Compound	Symmetry	Case	Theory	Remark	Result	experimental value
HgCdO2	No. 123	-	DFT-PBEsol	-	density of states within about 0.2 eV of the Fermi level 0.169 states/eV per atom; mean Fermi velocity 3.665 10⁵ m/s	-
RuCaO3	No. 221	constrained to the CaSnO3 lattice	DFT-PBE	-	density of states within about 0.2 eV of the Fermi level 0.345 states/eV per atom; spin polarisation near the Fermi level -30.30 %; largest spin moment on one atom 1.600 μB	-
LiFeF3	Cmc21	+2.4% biaxial strain in the (001) plane, other dimensions held	DFT (LDA)	doubtful	energy relative to the unstrained cell 5.127 meV/atom	-
YScTi2O7	C2	+2% uniaxial strain along [100]	DFT-PBEsol	-	hole mass (harmonic mean over directions) 1.797 m_e; energy relative to the unstrained cell 2.154 meV/atom; uniaxial stress, positive in tension 2.504 GPa	-
ScHfMg2Ca2Ge4	No. 38	under biaxial strain of -1.6% in the (001) plane	DFT-PBE	-	density of states within about 0.2 eV of the Fermi level 0.358 states/eV per atom	-
SrMn2Ge2O8	P1	-	PBE+U	-	largest spin moment on one atom 3.870 μB	-
Ni6TlAlN2	P4/mmm	+2.25% biaxial strain in the (001) plane	DFT-r2SCAN	-	volume 11.3 Å³ per atom	-
V2WC3	P-62c	-	PET-OMAD-S (machine-learned potential)	-	shear modulus (Hill average) 200.6 GPa; Young's modulus (Hill average) 494.5 GPa; elastic constant C11 543.0 GPa; elastic constant C12 146.6 GPa; elastic constant C13 176.1 GPa; elastic constant C33 724.3 GPa	-
MoHf2Si6	No. 139	-	MACE-MPA-0 (machine-learned potential)	-	shear modulus (Hill average) 89.32 GPa; Young's modulus (Hill average) 224.3 GPa; elastic constant C11 249.8 GPa; elastic constant C12 120.4 GPa; elastic constant C13 95.51 GPa; elastic constant C33 255.6 GPa	-
MnCaPBr	No. 123	-	DFT-PBEsol	not the ground state	net magnetic moment 1.21 μB per atom	-
In2Ag2SeTe3	No. 5	under biaxial strain of +1.2% in the (001) plane	B3LYP	-	theoretical smallest direct gap 1.252 eV	-
rutile-type WO2	-	-	WC	-	density of states within about 0.2 eV of the Fermi level 0.298 states/eV per atom	-
NbTaAsP	No. 7	under biaxial strain of +0.8% in the (010) plane	DFT-PBE	-	lattice constant a 4.854 Å; lattice constant b 4.808 Å; lattice constant c 6.315 Å; density 9.271 g/cm³; mean distance to the nearest neighbour 2.574 Å; shortest distance from Ta to its first shell of neighbours 2.580 Å	-
V2STe2	P-6m2	spins alternating (11-20) planes	TPSS	doubtful: it includes the strain energy of another functional's geometry	energy relative to the ferromagnetic start -12.60 meV per V atom	-
CdPbF4	No. 123	uniaxial [110] strain of +3%	DFT-PBE	-	mean transverse strain -0.845 %	-
YMn6Sn6	P6/mmm	+1.2% uniaxial strain along [0001]	SCAN	-	net magnetic moment 1.41 μB per atom	-
ZrMgO3	No. 140	-	DFT-PBE	-	density 4.286 g/cm³; mean distance to the nearest neighbour 2.122 Å; lattice constant a 5.622 Å; lattice constant c 8.018 Å; mean distance from the Zr site to its 6 nearest neighbours 2.077 Å	-
sulphotsumoite (Bi3Te2S)	-	under biaxial strain of -2.4% in the (0001) plane	PBE+D3	-	volume 31.7 Å³ per atom	-
corundum-type V2O3	No. 167	uniaxial [1-100] strain of +1%	PET-OMat-S (machine-learned potential)	-	volume 10.8 Å³ per atom	unstrained V2O3 (R-3c): volume = 9.91 Å³/atom (diffraction)
BaAlSiH	P3m1	+3% biaxial strain in the (10-10) plane	PET-OMAD-S+D3(BJ) (machine-learned potential)	-	lowest optical phonon at the zone centre (negative if imaginary) 132.2 cm⁻¹	-
GeHfO4	No. 65	-	GW (G0W0 from PBEsol)	-	theoretical smallest direct gap 3.195 eV	-
W6TaTi	No. 47	under biaxial strain of +0.8% in the (001) plane	DFT-r2SCAN	-	volume 16.3 Å³ per atom	-
NiMnSe2	No. 166	-	DFT-PBEsol	doubtful	volume 16.4 Å³ per atom	-
Si3C2Ge	P3m1	-	rev-vdW-DF2	-	lattice constant a 3.031 Å; lattice constant c 21.10 Å; density 3.580 g/cm³; mean distance to the nearest neighbour 1.981 Å	-
Ag2Mg	No. 63	-	EAM (force field)	-	energy relative to the C2/m structure 7.68 meV/atom	-
TiHfPb2O6	No. 160	-	r²SCANh	-	theoretical smallest direct gap 4.024 eV	-
ScTi3C4	Cmmm	-	DFT-PBE	-	volume 10.8 Å³ per atom	-
ZrGeO4	No. 65	-	DFT-r2SCAN	without LO-TO splitting	highest zone-center phonon frequency 805 cm⁻¹	ZrGeO4 (I41/a): highest zone-centre phonon = 802 cm⁻¹ (powder, Raman spectroscopy)
V2Ta2GeSi7	No. 44	-	DFT-PBE	-	density of states within about 0.4 eV of the Fermi level 0.375 states/eV per atom	-
GaBNSb	P-6m2	-	DFT (LDA)	-	volume 18.9 Å³ per atom	-
WPI	No. 187	under 4 GPa pressure	PBE+D3(BJ)	-	change in volume -4.208 %	-
HgZnSe2	P3m1	+1% biaxial strain in the (0001) plane	PET-MAD-S 1.6 (machine-learned potential)	-	volume 26.4 Å³ per atom	-